Calculated properties

With GGA-PBEsol, we obtain for Ag₂CuSn (Pmm2) a ΔE_f of 0.02 eV atom⁻¹.

With SevenNet-l3i5 (machine-learned potential), we obtain for Ru₄Rh₂CoIrAl₈ (Cmmm) a bulk modulus B_0 of 217 GPa.

Calculations on rutile-type ruthenium(IV) oxide (-2.4% biaxial strain in the (001) plane) with GGA-PBEsol yield a V/N of 10.0 Å^3/atom. As measured, unstrained RuO2 (P42/mnm) has a volume of 10.46 Å³/atom (diffraction).

With MACE-MPA-0 (machine-learned potential), we obtain for Fe₅Pt₃ (Im-3m) a V/N of 13.8 Å^3/atom.

Calculations on Si₃C (R3m) (-3% uniaxial strain along [0001]) with PBE+D3(BJ) yield a mean density of states in a window of roughly ±0.2 eV centred on E_F of 0.166 states/eV per atom, a mean magnitude of the group velocity on the Fermi surface of 6.324 10⁵ m/s and an axial stress under uniaxial loading (tensile positive) of -6.646 GPa.

Calculations on HgZnS2 (P63mc) (+2.25% uniaxial strain along [1-100]) with rSCAN yield a calculated smallest direct gap of 0.601 eV.

Calculations on TiSi4C5 (R3m) with DFT-LDA yield a bulk modulus B_0 of 217 GPa.

With r2SCAN meta-GGA, we obtain for OsCrO₄ (C2/m) a magnetic moment per atom of 0.26 Bohr magnetons per atom.

With SCAN, we obtain for ordered Ca₀.₅Sr₀.₅ZrO₃ (Cmmm) a m_h* (harmonic average over directions) of 1.293 m_0.

With GGA-PBEsol, we obtain for ScInN2 (Pmm2) (remark: doubtful) a m_h* (harmonic average over directions) of 0.775 m_0.

Calculations on fcc palladium with GFN1-xTB (tight binding) yield a V/N of 15.8 Å^3/atom. As measured, it has a volume of 14.71 Å³/atom (diffraction).

With HSE06@PBE, we obtain for Ba₂SrPbHf₄O₁₂ (I4/mmm) (-2.4% uniaxial strain along [100]) a calculated band gap E_g of 5.34 eV.

With GGA-PBEsol, we obtain for FeCSe3 (R-3c) a mean density of states in a window of roughly ±0.2 eV centred on E_F of 0.488 states/eV per atom, a spin polarisation in the vicinity of the Fermi level of 4.88 % and a largest atomic spin magnetic moment of 1.381 μB.

Calculations on CoNiSi₂ (Pmn2₁) (-1% biaxial strain in the (100) plane) with GGA-PBE yield a V/N of 11.9 Å^3/atom.

With SevenNet-l3i5 (machine-learned potential), we obtain for beta-tridymite silicon dioxide (P6₃/mmc) a V/N of 17.3 Å^3/atom. As measured, it has a volume of 15.23 Å³/atom (diffraction).

With DFT-LDA, we obtain for Cs4AlVP4 (I222) a density of 3.942 g/cm^3, an average nearest-neighbour interatomic distance of 2.709 Å, a lattice parameter a of 5.970 Å, a length of lattice vector b of 7.480 Å, a unit-cell edge length c of 13.84 Å and an avg. NN distance at the Al site (4 neighbors) of 2.379 Å.

With GGA-PBE, we obtain for zinc-blende gallium(III) nitride (F-43m) (+0.5% uniaxial strain along [111]) a calculated smallest direct gap of 1.702 eV. When unstrained GaN (zincblende, F-43m) is measured, the band gap is 3.3 eV (extrapolated to 0 K).

With GGA-PBEsol, we obtain for Ni₃Ag₂CuSn₂ (Pm) (+1.5% biaxial strain in the (010) plane) a V/N of 14.7 Å^3/atom.

Calculations on Mg₄HfSnSi₂N₈ (P1) with revTPSS yield a V/N of 12.3 Å^3/atom.

With GGA-PBE, we obtain for Pd₃PtNiSi₅ (P4mm) a density of 8.557 g/cm^3, an average nearest-neighbour interatomic distance of 2.599 Å, a lattice parameter a of 3.039 Å, a unit-cell edge length c of 15.00 Å and an avg. 1NN shell distance (Pd site) of 2.720 Å.

Calculations on In4Ga3Sb7 (R3m) (R3m order with 43% unlike pairs) with SCAN (remark: doubtful: it includes the strain energy of another functional's geometry) yield a ΔE_f of -0.15 eV atom⁻¹.

With MACE-MPA-0 (machine-learned potential), we obtain for TiCo₂Ni (P4/mmm) an isotropic shear modulus μ (Hill approximation) of 114.8 GPa, a Hill-averaged Young's modulus of 292.2 GPa, a second-order elastic constant C11 of 324.6 GPa, a second-order elastic constant C12 of 151.7 GPa, a second-order elastic constant C13 of 169.6 GPa and a second-order elastic constant C33 of 301.3 GPa.

Calculations on AgNi₂Al (P3m1) with GGA-PBE yield a mean density of states in a window of roughly ±0.2 eV centred on E_F of 0.967 states/eV per atom, a mean magnitude of the group velocity on the Fermi surface of 2.514 10⁵ m/s, a spin polarisation in the vicinity of the Fermi level of -36.55 % and a largest atomic spin magnetic moment of 0.353 μB.

With HSE06@PBE, we obtain for YGa₂Al₃N₆ (P3m1) (+1% biaxial strain in the (11-20) plane) a calculated smallest direct gap of 3.182 eV.

Calculations on ScGaAlN₃ (P3m1) with WC yield a m_h* (harmonic average over directions) of 0.678 m_0.

Calculations on NiCu3 (Cmme) with WC yield a magnetic moment per atom of 0.06 Bohr magnetons per atom.

Calculations on ThRh (Cmcm) with r2SCAN meta-GGA yield a ΔE_f of -1.01 eV atom⁻¹. In the lab, it shows a formation enthalpy of -232.6 kJ/mol (orthorhombic, 298 K).

Calculations on Ba₂TiMnSb₄ (I-4m2) (+2.25% shear strain between [110] and [001]) with MACE-MPA-0 (machine-learned potential) yield an E_strain of -0.065 meV per atom and a shearing stress (τ) of 0.436 GPa.

Calculations on rhombohedral tungsten disulphide (-0.75% biaxial strain in the (0001) plane) with PBE+D3(BJ) yield a lowest optical-branch frequency at the BZ center (negative for an imaginary mode) of 297.5 cm⁻¹, a direction-averaged optical dielectric constant of 11.68, a direction-averaged n(0) of 3.418 and a birefringence (n_e − n_o) of -1.129. Experiment gives WS2 (P63/mmc) a size of the birefringence of 1.31 (roughly, optically negative, for light of 1,550 nm, by spectroscopic ellipsometry, on exfoliated multilayer flakes). Experiment gives unstrained WS2 (3R, R3m) an electronic permittivity of 6.8 (along c, 77 K, derived from reflectance at 0.83 um, liquid-nitrogen temperature). Experiment gives unstrained WS2 (layered, uniaxial, P63/mmc) a refractive index of 2.44 (at 1550 nm, along c, spectroscopic ellipsometry).

With rSCAN, we obtain for a two-dimensional (2D) nanosheet of TiReS₂Se₂ a mean density of states in a window of roughly ±0.2 eV centred on E_F of 0.283 states/eV per atom.

Calculations on ordered WS₁.₅Te₀.₅ (Pmc2₁) (-3.6% uniaxial strain along [100]) with HSE06@PBE yield a calculated band gap E_g of 1.26 eV.

Calculations on scandium aluminate (C2/m) with SevenNet-0+D3(BJ) (machine-learned potential) yield a lowest optical-branch frequency at the BZ center (negative for an imaginary mode) of 99.64 cm⁻¹.